How well do first-principles methods describe PbF2 (Fm-3m)?

Poisson's ratio. Measurements give 0.334 (fluorite, 298 K, Hill average of single-crystal elastic constants, resonance) and 0.33 (β). Calculations give 0.365 with OFR2, 0.359 with PBEsol, 0.356 with rev-vdW-DF2, 0.362 with rVV10, 0.368 with LDA, 0.357 with vdW-DF-cx, 0.357 with vdW-DF3-opt2, 0.344 with PBE0, 0.354 with r²SCANh, 0.34 with revPBE, 0.344 with HSE06, 0.347 with PBE, 0.356 with r2SCAN and 0.362 with r²SCAN+rVV10.

Shear modulus. Experiment gives 22.43 GPa (fluorite, single crystal, 298 K, Hill average of single-crystal constants, resonance). Calculations give 25.33 GPa with LDA, 22.5 GPa with optB88-vdW, 21.8 GPa with BEEF-vdW, 21.9 GPa with revPBE+D3, 24.9 GPa with HSE06, 24.12 GPa with PBEsol, 22.8 GPa with PBE, 21.1 GPa with revPBE, 25.2 GPa with SCAN, 24.9 GPa with r2SCAN, 22.9 GPa with PBE+D3, 24.6 GPa with r²SCAN+rVV10, 25.1 GPa with PBE0 and 20.6 GPa with RPBE.

C12. Measurements give 47.1 GPa (at room temperature), 47.2 GPa (fluorite, single crystal), 46 GPa (cubic) and 46.63 GPa (cubic, single crystal, 298 K). Calculations give 49.3 GPa with B3LYP, 54.2 GPa with rev-vdW-DF2, 52.3 GPa with HSE06, 40.8 GPa with revPBE, 60.2 GPa with r²SCAN0, 59.2 GPa with r2SCAN, 59.44 GPa with PBEsol, 48.2 GPa with vdW-DF2, 70 GPa with LDA, 52.9 GPa with PBE0, 57.2 GPa with rVV10, 42.8 GPa with BEEF-vdW, 49.57 GPa with PBE and 44.5 GPa with BLYP.

Electronic dielectric constant. In the lab it is 2.9 (fluorite, approximate value). Calculations give 3.287 with PBE, 3 with PBE0, 3.44 with r²SCAN with independent particles and r²SCAN's gap, on the r²SCAN structure, 3.02 with HSE06, 2.97 with B3LYP, 3.07 with r²SCANh, 2.96 with r²SCAN0, 3.31 with PBE+D3, 3.158 with RPBE, 3.159 with BLYP, 3.18 with r2SCAN, 3.36 with r²SCAN with spin-orbit coupling, by independent particles and with the shift to HSE06's gap, on the r²SCAN structure, 3.4 with PBEsol and 3.46 with LDA.